When the (010) surface of Ba8Hf3Sb4O24 (space group Cmmm) is calculated with r²SCAN, the VBM depth below vacuum is 5.0 eV.
When the (201) surface plane of BiPdO₄ (space group Cmmm, no. 65) is calculated with r²SCAN, the workfunction is 6.3 eV.
When Sn₂SbSe₆ (space group P3̄1m, no. 162) is calculated with r2SCAN+rVV10, the theoretical density is 5.78 g/cm3, the signed distance to the hull of all other phases (positive above) is 27 meV/atom, the cohesive energy Ec is 3.23 eV/atom and the electronic DOS g(EF) is 0.37 per eV per atom.
When zircon-type YAsO₄ (space group I4₁/amd, no. 141) is calculated with r²SCAN, the K0 is 140 GPa. In the lab, YAsO4 (I41/amd) shows a bulk modulus of 142 GPa (zircon, powder, 300 K, high-pressure XRD).
We ran r²SCAN on the (101) surface plane of Y₂Rh₂Si (space group C2/c, no. 15) and found that its surface energy is 1.4 J/m².
When the (201) surface of Sc5CoGa2 (space group Pbam) is calculated with r²SCAN, the workfunction is 3.7 eV.
When NaHf₄N₅ (space group R3̄m, no. 166) is calculated with r2SCAN+rVV10, the average volume per atom is 12 Å³ per atom.
When hexagonal Al₄SiC₄ is calculated with r²SCAN, the K0 is 180 GPa. Experimentally, Al4SiC4 (P63mc) has a bulk modulus of 182 GPa (powder, 295 K, energy-dispersive synchrotron X-ray diffraction to 6 GPa).
We ran r2SCAN+rVV10 on CsLa₂SbTe₂ (space group P3̄m1, no. 164) and found that its elastic shear modulus is 20 GPa and its E-modulus is 49 GPa.
We ran r²SCAN on LiCu₃Rh₆O₁₂ (space group P3̄1m, no. 162) and found that its average volume per atom is 12 Å³ per atom.
We ran the study of adsorption in HSE06 (starting from r2SCAN's structures) on the (011̄2) surface plane of Zr₃N₂ (space group R3̄c, no. 167) and found that its H adsorption energy (HSE06) is -1.24 eV, its N adsorption energy (HSE06) is -2.31 eV and its difference in adsorption energies (H minus N) at the HSE06 level is 1.07 eV.
When Zn3TeSe2 (space group P3m1) is calculated with r²SCAN, the theoretical Eg is 0.9 eV.
We ran r²SCAN on CsNi₂₀N₄ (space group P4/mmm, no. 123) (remark: the magnetic order is undecided) and found that its magnetic moment is 0.3 μB/atom.
When the (201) surface of CaLaN3 (space group Cmcm) is calculated with r²SCAN, the workfunction is 2.4 eV.
When Bi₂Sb₃As₃O₁₂ (space group P1̄, no. 2) is calculated with r²SCAN, the theoretical density is 5.81 g/cm3, the signed distance to the hull of all other phases (positive above) is 30 meV/atom and the cohesive energy Ec is 4.08 eV/atom.
When Ca₂TiO₄ (space group Pbca, no. 61) is calculated with r²SCAN, the magnetic moment is 0.0 μB/atom.